1. MgZnSeS [P1], +2.4% biaxial strain in the (001) plane, other dimensions held: PBEsol energy relative to the unstrained cell 10.00 meV/atom, mean in-plane stress, positive in tension 2.909 GPa
2. InScN2 [I-42d]: GW (G0W0 from r²SCAN) computed smallest direct gap 3.143 eV
3. CaCdSi [P4/nmm], on the lattice of CaMgSi: HSE06 computed band gap 0.0 eV
4. Mg2Hg3STe4 [R3m]: PBEsol (remark: without LO-TO splitting) highest zone-center phonon 263 cm-1
5. Ca6AgAuSn4 [I4/mmm]: LDA (remark: doubtful: it includes the strain energy of another functional's geometry) formation energy -0.7 eV/atom
6. MgNi5 [Cmmm]: HSE06 (remark: doubtful) volume 12 Å³/atom
7. AgMgInSe3 [Cm]: r2SCAN (remark: without LO-TO splitting) highest zone-center phonon 295 cm-1
8. Cs2SnHgBr6 [R-3]: HSE06 computed band gap 0.7 eV
9. hcp Ni [P63/mmc]: LDA density of states within about 0.2 eV of the Fermi level 1.975 states/eV per atom, mean Fermi velocity 2.013 10⁵ m/s, spin polarisation near the Fermi level -82.13 %, largest spin moment on one atom 0.640 μB [experiment: Ni (Fm-3m): ordered moment = 0.6 μB (for Ni, reduced to saturation at 0 K)]
10. Ba2HgAuAs2 [P-6m2]: LDA formation energy -0.8 eV/atom
11. Y2Ag2Se3S [Cm], at 2 GPa: r2SCAN (remark: without LO-TO splitting) highest zone-center phonon 289 cm-1
12. BaAuSi2P3 [P21/m]: r2SCAN lowest optical phonon at the zone centre (negative if imaginary) 37.36 cm⁻¹, mean electronic relative permittivity 9.505, long-wavelength refractive index (mean over directions) 3.083